DFT results

CSi5 (I-4m2), +2.25% shear strain between [100] and [001] by PBEsol+D3 -> density of states within about 0.2 eV of the Fermi level 0.058 states/eV per atom
PTaO4 (Cmmm), +1% uniaxial strain along [010] by PET-OMAD-S (machine-learned potential) -> volume 10 Å³/atom
Sr2HfTiO6 (P4/mmm), +2% strain applied along the [100] axis by SevenNet-0 (machine-learned potential) -> volume 13 Å³/atom
CdMnZnS3 (Imm2), -0.75% biaxial strain in the (001) plane by DFT-PBEsol -> volume 21 Å³/atom
Ag3NbS2Te2 (Cmm2) by PET-OMat-S (machine-learned potential) -> shear modulus (Hill average) 9.48 GPa, Young's modulus (Hill average) 26.48 GPa
MgCdAsCl (P3m1) by PET-OMat-S (machine-learned potential) -> formation energy -0.7 eV/atom
HfTi3O8 (C2/m), sheared by +3.6% between the [001] and [010] axes by GLLB-SC (remark: doubtful) -> electron effective mass 1.23 m_e
Sn4S2TeSe (Pm) by DFT-PBEsol -> volume 26 Å³/atom
MnCo3 (P4/mmm), (001) biaxial strain, ε = -2% by DFT-PBEsol (remark: doubtful) -> density of states within about 0.2 eV of the Fermi level 1.106 states/eV per atom
HfSn3Se6S2, 2D sheet, isotropic in-plane strain of +0.75% by PET-MAD-S 1.6+D3(BJ) (machine-learned potential) -> energy relative to the unstrained cell 1.183 meV/atom, mean in-plane stress, positive in tension 0.607 N/m
cubic niobium stannide by PET-OMAD-S (machine-learned potential) -> volume 18 Å³/atom [experiment: volume = 18.42 Å³/atom (diffraction)]
hcp gold (P6_3/mmc) by DFT (LDA) (remark: doubtful) -> density of states within about 0.2 eV of the Fermi level 0.319 states/eV per atom
alpha-iron sesquioxide (R-3c), antiferromagnetic order between adjacent (10-10) planes by DFT-r2SCAN -> largest spin moment on one atom 3.969 μB, energy relative to the ferromagnetic start -290.8 meV per Fe atom [experiment: Fe2O3 (α, corundum, R-3c): ordered moment = 5 μB (for Fe)]
rutile germanium oxide (P4_2/mnm), at 5 GPa by PET-OMat-S (machine-learned potential) (remark: without LO-TO splitting) -> highest zone-center phonon 810 cm-1 [experiment: GeO2 (rutile, P42/mnm) at ambient pressure: highest zone-centre phonon = 870 cm⁻¹ (single crystal, B2g, Raman)]
YLuAl2O6 (P-3m1) by MACE-MPA-0+D3(BJ) (machine-learned potential) -> bulk modulus 178 GPa
carbon (Fd-3m), at 1.5 GPa by DFT-PBE -> shear modulus (Hill average) 526.3 GPa, Young's modulus (Hill average) 1127 GPa, elastic constant C11 1063 GPa, elastic constant C12 125.1 GPa, elastic constant C44 568.5 GPa [experiment: C (diamond, Fd-3m) at ambient pressure: shear modulus = 535 GPa (isotropic average), Young's modulus = 1140 GPa, C11 = 1079.2 GPa (single crystal, isotopically enriched, 99.2% 13C, Brillouin scattering), C12 = 124.7 GPa (single crystal), C44 = 574 GPa (single crystal, 300 K, inelastic X-ray scattering)]
ilmenite-type zinc metasilicate, +0.75% strain applied along the [1-100] axis by vdW-DF -> calculated smallest direct gap 4.078 eV
SnSe2O6 (Pa-3) by B3LYP -> calculated band gap 4.5 eV
RhCo4Ni2 (R3m), (0001) biaxial strain, ε = +1.5% by DFT-PBE -> density of states within about 0.2 eV of the Fermi level 1.279 states/eV per atom, spin polarisation near the Fermi level -65.24 %, largest spin moment on one atom 1.886 μB, energy relative to the unstrained cell 7.086 meV/atom, mean in-plane stress, positive in tension 6.271 GPa
TiSn4S8Se2 (P3m1) by optB88-vdW (remark: doubtful: the gap is so narrow that the bands may be inverted) -> hole mass (harmonic mean over directions) 0.601 m_e
Ag2BiS3 (P2_1/c) by DFT-PBE -> calculated smallest direct gap 0.397 eV
ZrTiN2 (P4/mmm) by DFT-PBEsol -> formation energy -1.9 eV/atom
Sc3GaAlN5 (I4mm) by MACE-MPA-0+D3(BJ) (machine-learned potential) -> volume 10 Å³/atom
AlB2As3 (P-3m1) by PBE+D3(BJ) -> lattice constant a 3.358 Å, lattice constant c 19.87 Å, density 4.678 g/cm³, mean distance to the nearest neighbour 2.082 Å, shortest distance from Al to its first shell of neighbours 2.118 Å, longest distance from Al to its first shell of neighbours 2.118 Å